Calculated properties

crystal  symmetry  system  method  volume [A^3/atom]  expt.
half-Heusler MgCuSb  F-43m  -0.75% biaxial strain in the (001) plane  GGA-PBEsol  19.4  unstrained MgCuSb (F-43m): volume = 19.55 Å³/atom (diffraction)
Al3GaBi4  P-43m, no. 215  under biaxial strain of +1% in the (001) plane  PET-MAD-S 1.6 (machine-learned potential)  32.6  -
Pb3Se2Te  Immm, no. 71  -1.6% axial strain in the [010] direction  GGA-PBE  31.4  -
Mg4TeO7  F-43m, no. 216  under biaxial strain of -1.2% in the (001) plane  PET-OMat-S (machine-learned potential)  13.5  -
In3AlP2As2  Pmm2, no. 25  under biaxial strain of -3% in the (001) plane  PET-OMat-S (machine-learned potential)  25.6  -
HfSi2C3  I-4m2, no. 119  -  r²SCAN  12.1  -
Sc2Hf3C4P  R3m  -  GGA-PBEsol  13.3  -
Mo2RuCo  P4/mmm, no. 123  -  GGA-PBEsol  13.4  -
YSc3Al2N6  P3m1  P3m1 order with 8% unlike pairs  PET-OMAD-S (machine-learned potential)  10.7  -
ScTe  P63/mmc  +3% uniaxial strain along [0001]  SCAN  25.5  unstrained ScTe (P63/mmc): volume = 24.71 Å³/atom (293 K, diffraction)
AlBN2  P-6m2, no. 187  -  MACE-MPA-0+D3(BJ) (machine-learned potential)  11.3  -
Na2Sb2TeSe3  Pm, no. 6  -  GGA-PBEsol  26.7  -
CO2  P3_121, no. 152  -  GGA-PBEsol  7.2  CO2 (Pa-3): volume = 14.82 Å³/atom (150 K, diffraction)
CdHgS2  Ima2, no. 46  -  AM05  25.0  -
CaLaTi2O6  Fm-3m, no. 225  pressure: 6 GPa  SevenNet-0 (machine-learned potential)  11.7  -
tetragonal Cu2CdGeSe4  -  under biaxial strain of -3.6% in the (001) plane  GGA-PBEsol  22.0  -
HfCo6Ge6  P6/mmm  -2% uniaxial strain along [11-20]  GGA-PBEsol  12.6  -
R8 Sn  -  -  PET-MAD-S 1.6 (machine-learned potential)  31.6  Sn (I41/amd): volume = 27.06 Å³/atom (298 K, diffraction)
Al5Sb4Bi  R3m  -  PET-OMat-S+D3(BJ) (machine-learned potential)  29.7  -
Al3NPAs  P3m1  -1% biaxial strain in the (0001) plane  GGA-PBEsol  17.4  -
Sc2InAlN4  Pmmm, no. 47  pressure: 20 GPa  PET-MAD-S 1.6 (machine-learned potential)  10.1  -
rutile (TiO2)  -  under biaxial strain of -1.5% in the (110) plane  Buckingham (force field)  9.9  unstrained TiO2 (P42/mnm): volume = 10.41 Å³/atom (diffraction)
BaSc2TiO6  R32, no. 155  -  r²SCAN  13.2  -
TaMo2WAs6  Cm, no. 8  -1.5% axial strain in the [010] direction  PET-MAD-S 1.6 (machine-learned potential)  18.0  -